Simulation summary

tetragonal gadolinium ditelluride (#129) was studied in PBEsol+SOC, where its net spin moment equals 2.29 μ_B/atom.

Within SOGGA11, Co3Pt2 (P-3m1) is found to have a net spin moment of 1.09 μ_B/atom.

tetragonal intermetallic Ti2Nb3Co5 (#123) (keeping the Ti2Nb3Ru5 lattice) was studied in r²SCAN+rVV10, where its net spin moment equals 0.77 μ_B/atom.

Within rVV10, Co3AgAl4 (P3m1) (on the lattice of Co3CuAl4) is found to have a net spin moment of 0.37 μ_B/atom.

cubic neodymium vanadium oxide (NdVO3) (#221) was studied in PBEsol (remark: doubtful), where its net spin moment equals 0.71 μ_B/atom.

Within LDA, cubic intermetallic Fe2Pt (#227) (spin-parallel state) is found to have a net spin moment of 1.51 μ_B/atom.

Within OFR2, rhombohedral iron iridium silicide (FeIr4Si2) (#166) is found to have a net spin moment of 0.57 μ_B/atom.

BaVMnP2 (I-4m2) was studied in LDA, where its net spin moment equals 0.20 μ_B/atom.

tetragonal manganese nickel gallium nitride (Mn2NiGaN) (#123) was studied in HSE06, where its net spin moment equals 1.28 μ_B/atom.

rhombohedral bismuth vanadium chloride (BiVCl6) (#148) was studied in r2SCAN, where its net spin moment equals 0.25 μ_B/atom.

cubic intermetallic FeAu2Ga (#225) was studied in r2SCAN (remark: not the ground state), where its net spin moment equals 0.80 μ_B/atom.

Within HSE06, tetragonal intermetallic ScMn2In4 (#139) is found to have a net spin moment of 1.18 μ_B/atom.

cubic BaFeO3 (#221) (uniaxially strained by +1.2% along [001]) was studied in TM, where its net spin moment equals 0.71 μ_B/atom. When unstrained BaFeO3 (cubic perovskite, Pm-3m) is measured, the saturation moment per atom is 0.7 μB (powder, in a saturating field, magnetisation).

Within TPSS, tetragonal vanadium iron germanide (V4Fe5Ge) (#123) (remark: doubtful) is found to have a net spin moment of 0.38 μ_B/atom.

Within LDA, CoPtCu6 (P-6m2) is found to have a net spin moment of 0.16 μ_B/atom.

Within M06-SX, monoclinic AgP2VS6 (#13) is found to have a net spin moment of 0.20 μ_B/atom.

FePtSe (P-3m1) (on the lattice of FeNiSe) was studied in SOGGA, where its net spin moment equals 0.94 μ_B/atom.

Within LDA, monoclinic iron cobalt carbide (FeCoC) (#10) (spin-parallel state) is found to have a net spin moment of 0.38 μ_B/atom.

hexagonal intermetallic Co3Ni (#187) (under an applied pressure of 8 GPa) was studied in WC, where its net spin moment equals 1.34 μ_B/atom.

trigonal vanadium molybdenum oxide (VMo2O8) (#164) was studied in TASK, where its net spin moment equals 0.09 μ_B/atom.

Within PBEsol, rhombohedral cobalt metagermanate (#155) (AFM, alternating (10-10) planes) is found to have a net spin moment of 0.00 μ_B/atom.

tetragonal neptunium diantimonide (#129) was studied in PBEsol (remark: not the ground state), where its net spin moment equals 1.09 μ_B/atom.

ZrVSi (P-62m) (on the lattice of ZrTiSi) was studied in r2SCAN, where its net spin moment equals 0.59 μ_B/atom.

cubic potassium manganese trichloride (-3% equibiaxial strain in (111)) was studied in HISS, where its net spin moment equals 0.00 μ_B/atom.

Within PBEsol, monoclinic intermetallic MnNi2 (#12) is found to have a net spin moment of 1.36 μ_B/atom.

Within PBEsol, PbMnWO6 (P312) (spins up-up-down-down) is found to have a net spin moment of 0.00 μ_B/atom.

rhombohedral intermetallic ScHf2Fe9 (#166) was studied in PBEsol, where its net spin moment equals 1.07 μ_B/atom.

Within rSCAN, rhombohedral YFO (#167) is found to have a net spin moment of 0.99 μ_B/atom.

Within r²SCAN-L, U2N2Se (P-3m1) is found to have a net spin moment of 0.80 μ_B/atom.

Within HSE06, Eu2InBi5 (I4/mmm) (remark: not the ground state) is found to have a net spin moment of 1.74 μ_B/atom.

cubic BaSrZrMnO6 (#216) (spin spiral, turn angle 120°) was studied in LDA, where its net spin moment equals 0.00 μ_B/atom.

Within PBEsol, NiAs-type chromium monosulfide (keeping the TiS lattice) is found to have a net spin moment of 1.31 μ_B/atom.